compound & space group & case & method & V/N [Å³/atom] & expt. \\
\hline
orthorhombic Sn6Cu6V & Cmmm & - & PBE & 18.3 & - \\
monoclinic PtZrSe4 & P2/m & at 1.5 GPa & optB88-vdW & 23.1 & - \\
trigonal Ge2Ga2Te5 & P-3m1 & - & LDA & 25.1 & - \\
monoclinic Ge3Si & C2/m & -2% biaxial strain parallel to (001) & Tersoff (force field) & 21.3 & - \\
cubic TlSc3N & Pm-3m & - & MACE-MPA-0 (machine-learned potential) & 18.1 & - \\
β-Sn & I41/amd & - & GFN1-xTB (tight binding) & 22.2 & volume = 27.06 Å³/atom (298 K, diffraction) \\
monoclinic Pb5Si6 & C2/c & at 6 GPa & MACE-MPA-0 (machine-learned potential) & 22.0 & - \\
tetragonal NbO2 & I4_1/a & - & PBEsol & 11.5 & - \\